Simulation summary

| formula | symmetry | system | measured | method | result |
|---|---|---|---|---|---|
| tetragonal Ge2 Sn1 | I4$_1$/amd | - | - | HLE17 | N(E) within ~0.2 eV of E$_F$ 0.048 states/eV per atom |
| tetragonal tungsten iron silicide WFe$_3$Si$_2$ | P4/mmm | uniaxial [100] strain of +0.75% | - | LDA | N(E) within ~0.2 eV of E$_F$ 0.526 states/eV per atom |
| tetragonal ordered Ta$_{0.5}$Nb$_{0.5}$Ni | P4/mmm | with the lattice vectors of TaNbRu$_2$ | - | PBEsol | N(E) within ~0.2 eV of E$_F$ 1.489 states/eV per atom; Fermi velocity averaged over the Fermi surface 2.629 10⁵ m/s |
| monoclinic lead tin zinc telluride PbSnZn$_2$Te$_4$ | C2/m | - | - | PBEsol | N(E) within ~0.2 eV of E$_F$ 0.279 states/eV per atom; VRH shear modulus G 18.75 GPa; aggregate Young's modulus Y (VRH) 50.31 GPa; polycrystalline Poisson's ratio ν (Hill average) 0.342; longitudinal sound velocity v$_l$ (polycrystalline) 3.241 km s⁻¹; v$_t$ (polycrystal) 1.589 km s⁻¹ |
| tetragonal scandium platinum silicide ScPt$_5$Si | P4/mmm | - | - | r²SCAN+SOC | N(E) within ~0.2 eV of E$_F$ 0.342 states/eV per atom |
| rhombohedral platinum nickel silicide PtNi$_2$Si$_4$ | R-3m | P = 3 GPa | - | optB88-vdW | N(E) within ~0.2 eV of E$_F$ 0.280 states/eV per atom |
| monoclinic tin hafnium telluride Sn$_2$HfTe$_6$ | C2/m | - | - | LDA (VWN) | N(E) within ~0.2 eV of E$_F$ 0.693 states/eV per atom |
| fcc Au | - | uniaxial [001] strain of -3% | unstrained Au (Fm-3m): plasma energy = 8.7 eV, plasma energy = 9.03 eV (by Drude fit to optical constants), plasma energy = 9.06 eV (Drude fit to measured dielectric function) | r2SCAN | N(E) within ~0.2 eV of E$_F$ 0.270 states/eV per atom; Fermi velocity averaged over the Fermi surface 14.31 10⁵ m/s; isotropically averaged Drude plasma energy 9.153 eV; ω$_p$ (basal plane) 9.167 eV; unscreened plasma frequency along c 9.125 eV; direction-averaged ρλ 8.490 10⁻¹⁶ Ω m² |
| BaAgSi3 | I4mm | - | - | LDA | N(E) within ~0.2 eV of E$_F$ 0.220 states/eV per atom |
| orthorhombic ordered W$_{0.5}$Mo$_{0.5}$ | Cmmm | - | - | SCAN+rVV10 | N(E) within ~0.2 eV of E$_F$ 0.482 states/eV per atom; Fermi velocity averaged over the Fermi surface 8.345 10⁵ m/s |
| orthorhombic barium zinc indium germanide BaZnIn$_2$Ge | Imm2 | - | - | PBEsol | N(E) within ~0.2 eV of E$_F$ 0.296 states/eV per atom; isotropically averaged Drude plasma energy 3.466 eV; direction-averaged ρλ 29.64 10⁻¹⁶ Ω m² |
| orthorhombic ordered YP$_{0.25}$Sb$_{0.75}$ | Cmmm | - | - | PBEsol | N(E) within ~0.2 eV of E$_F$ 0.148 states/eV per atom; VRH shear modulus G 41.21 GPa; aggregate Young's modulus Y (VRH) 103.5 GPa; polycrystalline Poisson's ratio ν (Hill average) 0.256; longitudinal sound velocity v$_l$ (polycrystalline) 4.652 km s⁻¹; v$_t$ (polycrystal) 2.664 km s⁻¹ |
| orthorhombic Ca-Zn-Ni compound Ca$_2$ZnNi$_2$ | Immm | under biaxial strain of -0.8% in the (100) plane | - | r2SCAN | N(E) within ~0.2 eV of E$_F$ 0.495 states/eV per atom; energy difference ΔE with respect to the unstrained lattice 0.666 meV/atom; ⟨σ$_∥$⟩ (tension positive) -0.754 GPa |
| tetragonal Cl2 Co1 O2 Sr2 | I4/mmm | - | - | LDA | N(E) within ~0.2 eV of E$_F$ 0.842 states/eV per atom; spin polarization near the Fermi level -88.93 %; maximum local spin moment 1.926 μB |
| tetragonal calcium zinc gold nitride Ca$_2$ZnAuN | P4/mmm | - | - | HSE06 | N(E) within ~0.2 eV of E$_F$ 0.470 states/eV per atom; VRH shear modulus G 35.42 GPa; aggregate Young's modulus Y (VRH) 89.98 GPa; single-crystal elastic constant C11 115.5 GPa; single-crystal elastic constant C12 27.42 GPa; single-crystal elastic constant C13 45.26 GPa |
| Sn3Se4Te2 | P-3m1 | -1.6% uniaxial strain along [11-20] | - | rVV10 | N(E) within ~0.2 eV of E$_F$ 0.387 states/eV per atom; energy difference ΔE with respect to the unstrained lattice 1.068 meV/atom; longitudinal stress in uniaxial tension (+) or compression (−) -0.675 GPa |